Simulation summary

DFT-PBEsol run on Ni-Cu-In compound Ni2CuIn2 (P-3m1), (0001) in-plane biaxial strain of +3%, no out-of-plane cell relaxation finished: average DOS within approximately ±0.2 eV of the Fermi level = 0.601 states/eV per atom, elastic strain energy = 21.44 meV per atom, mean in-plane stress (negative in compression) = 7.090 GPa
MACE-MPA-0 (machine-learned potential) run on tetragonal IrV finished: average volume per atom = 13.8 A^3/atom [observed: volume 14.00 Å³/atom (diffraction)]